Compound, Space group, System, measured, Functional, Remark, Result
Pb4SrY, I-4m2, -, -, PET-OMat-S (machine-learned potential), -, ΔEf -0.19 eV atom⁻¹
hcp lutecium, -, "(11-20) biaxial strain, ε = +1%", -, HSE06 hybrid DFT, without LO-TO splitting, top zone-centre optical mode 119 1/cm
MoNi2P2, P-3m1, -, -, MACE-MPA-0 (machine-learned potential), -, B0 168 GPa
titanium(IV) selenide, P6_3mc, "(0001) biaxial strain, ε = +1.6%", unstrained TiSe2 (P-3m1): volume = 21.60 Å³/atom (diffraction), DFT-LDA, -, volume per atom 20.7 Å³ per atom
AgNb4Pd, Cmmm, -, -, r2SCAN meta-GGA, -, D(E) averaged from about 0.4 eV below to about 0.4 eV above EF 0.651 states/eV per atom; frequency of the highest optical mode at Γ in the computed cell 243.6 1/cm; ΔE_mix vs. Fmmm Nb2Pd and Fmmm Nb2Ag -2.056 meV atom⁻¹
caesium nitrate, Pmmn, "(100) biaxial strain, ε = -1%", -, r²SCAN0, -, calculated lowest direct band-gap energy E_dir 6.347 eV
CaPPt, I4_1md, -, -, MACE-MPA-0 (machine-learned potential), -, elastic stiffness coefficient c44 37.49 GPa; Poisson's ratio (Hill) 0.325; aggregate compressional wave velocity VP 4.522 km s⁻¹; isotropic aggregate VS 2.302 km s⁻¹; Debye temperature from elastic constants 283.6 K
Au3Rh, Pm-3m, -, -, SCAN, doubtful: it includes the strain energy of another functional's geometry, ΔEf 0.15 eV atom⁻¹